{"formula": "ordered Hf0.25Ti0.75O2", "sg": "Cm, No. 8", "case": "shear strain of +2.4% between the [001] and [010] directions", "xc": "HSE06", "computed lowest direct band-gap energy E_dir [eV]": 4.645}
{"formula": "Ag3Cu3N2", "sg": "P-4m2, No. 115", "xc": "HSE06+D3(BJ)", "computed lowest direct band-gap energy E_dir [eV]": 1.371}
{"formula": "Al2Ga2SiO8", "sg": "C2/m", "case": "+1.6% uniaxial strain along [100], other dimensions held", "xc": "LDA", "computed lowest direct band-gap energy E_dir [eV]": 3.207}
{"formula": "ScGaN2", "sg": "P3m1", "case": "at 3 GPa", "xc": "GW (G0W0@PBEsol)", "computed lowest direct band-gap energy E_dir [eV]": 3.124}
{"formula": "normal spinel Mg2SnO4", "sg": "Fd-3m", "case": "at 5 GPa", "xc": "PBEsol", "computed lowest direct band-gap energy E_dir [eV]": 2.121}
{"formula": "ordered Al0.5Ga1.5O3", "sg": "Cm, No. 8", "measured": "Al0.5Ga1.5O3 (alloy, monoclinic beta, C2/m): band gap 5.15 eV (film, XPS energy loss onset)", "xc": "HSEsol", "computed lowest direct band-gap energy E_dir [eV]": 4.316}
{"formula": "titania", "sg": "P3121, No. 152", "measured": "TiO2 (anatase, I41/amd): smallest direct gap 3.5 eV", "xc": "PBEsol0", "computed lowest direct band-gap energy E_dir [eV]": 5.866}
{"formula": "ordered In0.5Ga0.5N", "sg": "P-4m2, No. 115", "measured": "In0.5Ga0.5N (alloy, wurtzite, P63mc): band gap 1.75 eV (film, 295 K, optical absorption)", "xc": "GW (G0W0@PBE)", "computed lowest direct band-gap energy E_dir [eV]": 0.577}
{"formula": "Ga2Te5", "sg": "I4/m", "measured": "Ga2Te5 (I4/m): smallest direct gap 1.36 eV (film, optical absorption corrected for scattering)", "xc": "HSE06@PBE", "computed lowest direct band-gap energy E_dir [eV]": 1.248}
{"formula": "NaBiS2", "sg": "I41/amd", "measured": "NaBiS2 (alloy, Fm-3m): band gap 1.4 eV (nanostructure, optical absorption)", "xc": "revPBE", "computed lowest direct band-gap energy E_dir [eV]": 0.941}
{"formula": "aluminium nitride", "measured": "band gap 6.2 eV (wurtzite, 300 K, direct)", "xc": "GW (G0W0@PBE)", "computed lowest direct band-gap energy E_dir [eV]": 5.777}
{"formula": "hexagonal cadmium(II) telluride", "case": "external pressure of 1.5 GPa", "measured": "CdTe (P63mc): band gap 1.47 eV (film, UV-Vis absorption)", "xc": "HSE06@PBE", "computed lowest direct band-gap energy E_dir [eV]": 1.431}
{"formula": "ordered PbHf0.8Zr0.2O3", "sg": "Cmm2, No. 35", "xc": "PBE", "computed lowest direct band-gap energy E_dir [eV]": 2.455}
{"formula": "GeSnO2", "sg": "Pmm2", "xc": "HSE06@PBE", "computed lowest direct band-gap energy E_dir [eV]": 1.196}
{"formula": "B1 magnesium selenide", "measured": "MgSe (zincblende, F-43m): band gap 4.0 eV", "xc": "GW (G0W0@PBE)", "computed lowest direct band-gap energy E_dir [eV]": 3.633}
{"formula": "ordered AlAs0.75P0.25", "sg": "P3m1, No. 156", "xc": "GW (G0W0@PBE)", "computed lowest direct band-gap energy E_dir [eV]": 2.588}